Computed values

orthorhombic NbWMo2S8 in No. 25, ε_biax = -3% in the (010) plane, all other strains zero by PBE+D3(BJ) -> electronic DOS in a window of about ±0.4 eV centered on the Fermi energy 0.242 states/eV per atom, energy relative to the unstrained structure 29.50 meV atom⁻¹, ⟨σ_∥⟩ (tension positive) -9.457 GPa
GaAs in P63/mmc, at 8 GPa by GGA-PBE -> computed bandgap energy 0.00 eV; vs observed: GaAs (zincblende, F-43m) at ambient pressure: band gap = 1.42 eV (297 K, earlier measurement quoted from literature)
trigonal ordered Ge0.25Si0.75 in No. 156, (0001) in-plane biaxial strain of -1.5% by DFT-LDA -> cell volume per atom 19.8 A^3/atom
SnMoS4 in P3m1 by SCAN (remark: doubtful: it includes the strain energy of another functional's geometry) -> formation energy per atom -0.46 eV per atom
tetragonal CSi3 in No. 115 by GFN1-xTB (tight binding) -> cell volume per atom 16.0 A^3/atom
trigonal Hf2ZrMoN4 in No. 156, (0001) in-plane biaxial strain of -1% by GGA-PBEsol -> electronic DOS in a window of about ±0.2 eV centered on the Fermi energy 0.402 states/eV per atom, energy relative to the unstrained structure 2.914 meV atom⁻¹, ⟨σ_∥⟩ (tension positive) -4.412 GPa
SnSi5C4Ge2 in Cm, +1.5% biaxial strain in the (010) plane by r²SCAN -> longest Si–X distance (X = first-shell neighbor) 2.292 angstrom, relative change in the (010) interplanar spacing -0.863 %
InTe in Fm-3m by GGA-PBE -> cell volume per atom 31.1 A^3/atom; vs observed: volume = 29.22 Å³/atom (diffraction)
orthorhombic MgSnH3 in No. 63, at 4 GPa by GGA-PBE -> electronic DOS in a window of about ±0.2 eV centered on the Fermi energy 0.161 states/eV per atom
rhombohedral Y3LuO6 in No. 146, (0001) in-plane biaxial strain of +1.2% by GGA-PBE -> energy relative to the unstrained structure 3.678 meV atom⁻¹, ⟨σ_∥⟩ (tension positive) 3.510 GPa
tetragonal Pb2BiVO6 in No. 123 by revTPSS (remark: not the ground state) -> electronic DOS in a window of about ±0.2 eV centered on the Fermi energy 0.071 states/eV per atom, spin polarisation in the vicinity of the Fermi level 30.05 %, highest spin magnetic moment among all atomic sites 0.949 Bohr magnetons
cubic gallium antimonide (GaSb) in No. 216, fixed GaBi cell by GGA-PBE -> mean nearest-neighbor separation 2.795 angstrom, average Sb-site bond length (4 nearest neighbors) 2.795 angstrom
orthorhombic titanium monosilicide (TiSi) in No. 65, (001) in-plane biaxial strain of +1.5% by r²SCAN -> electronic DOS in a window of about ±0.2 eV centered on the Fermi energy 0.527 states/eV per atom, energy relative to the unstrained structure 4.498 meV atom⁻¹, ⟨σ_∥⟩ (tension positive) 3.215 GPa
tetragonal ordered PbZr0.5Ti0.5O3 in No. 87 by SevenNet-0+D3(BJ) (machine-learned potential) -> cell volume per atom 13.3 A^3/atom
Ga5AlN6 in R3, -0.5% uniaxial strain along [0001] by r²SCAN+D3(BJ) -> directionally averaged hole effective mass (harmonic mean) 0.501 m_0
orthorhombic ordered Ta0.5Nb0.5P in No. 25 by PET-OMat-S (machine-learned potential) (remark: without LO-TO splitting) -> highest phonon wavenumber at q = 0 (without LO–TO splitting) 381 1/cm
orthorhombic BaSnZr2O6 in No. 25, (001) in-plane biaxial strain of +1% by PET-MAD-S 1.6 (machine-learned potential) -> energy relative to the unstrained structure 2.242 meV atom⁻¹, ⟨σ_∥⟩ (tension positive) 2.469 GPa
orthorhombic Na2MnGe2O6 in No. 43 by PBE+U -> net spin moment 0.46 μB/atom
tetragonal YAu2 in No. 139, fixed ScAu2 cell by AM05 -> electronic DOS in a window of about ±0.2 eV centered on the Fermi energy 0.329 states/eV per atom, Fermi velocity averaged over the Fermi surface 6.972 10⁵ m/s
orthorhombic Fe3Co3Pb2C2 in No. 47 by DFT-LDA -> net spin moment 0.06 μB/atom
orthorhombic ordered Sr0.5Ca0.5HfO3 in No. 65 by r²SCAN (remark: doubtful) -> formation energy per atom -3.60 eV per atom
hexagonal Mn3CrSiO7 in No. 173 by PBE+U -> formation energy per atom -2.35 eV per atom
trigonal InGaBP3 in No. 156 by PET-OMAD-S (machine-learned potential) -> VRH shear modulus G 41.51 GPa, isotropic Young's modulus in the Voigt–Reuss–Hill (VRH) scheme 107.1 GPa, C11 130.3 GPa, C12 55.29 GPa, C13 50.65 GPa, C33 206.3 GPa
orthorhombic HfTi2NbO8 in No. 44 by HSE -> highest spin magnetic moment among all atomic sites 0.454 Bohr magnetons
trigonal Tl2CO in No. 156 by GGA-PBEsol -> crystal density 9.947 g/cm³, mean nearest-neighbor separation 2.263 angstrom, lattice constant a 3.773 angstrom, unit-cell parameter c 5.914 angstrom, average Tl-site bond length (4 nearest neighbors) 2.287 angstrom
YTe2I2, sheet by r²SCAN -> ionization potential 5.81 eV
trigonal gadolinium oxyselenide (Gd2O2Se) in No. 164, uniaxially strained by -1.2% along [0001] by GGA-PBE -> directionally averaged hole effective mass (harmonic mean) 0.665 m_0, highest spin magnetic moment among all atomic sites 6.770 Bohr magnetons, energy relative to the unstrained structure 1.238 meV atom⁻¹, longitudinal stress in uniaxial tension (+) or compression (−) -1.694 GPa
orthorhombic Ti2CSi in No. 59 by PET-MAD-S 1.6 (machine-learned potential) -> lowest zone-center optical phonon frequency (negative if imaginary) -116.5 1/cm
CoNi4Si10 in R-3m, -3% uniaxial strain along [0001], other dimensions held by GGA-PBE -> mean nearest-neighbor separation 2.292 angstrom, minimum distance from Ni to its nearest neighbors 2.289 angstrom, longest Ni–X distance (X = first-shell neighbor) 2.349 angstrom
hexagonal Ti2P4Te in No. 187 by PET-OMAD-S (machine-learned potential) -> VRH shear modulus G 11.61 GPa, isotropic Young's modulus in the Voigt–Reuss–Hill (VRH) scheme 33.08 GPa, C11 101.0 GPa, C12 93.24 GPa, C13 17.08 GPa, C33 198.1 GPa
triclinic Mn5Cr6VO16 in No. 1 by PBE+U -> net spin moment 0.21 μB/atom
orthorhombic Sr2GaMnO5F in No. 47, strained +3% in shear between [100] and [001] by r²SCAN (remark: not the ground state) -> net spin moment 0.30 μB/atom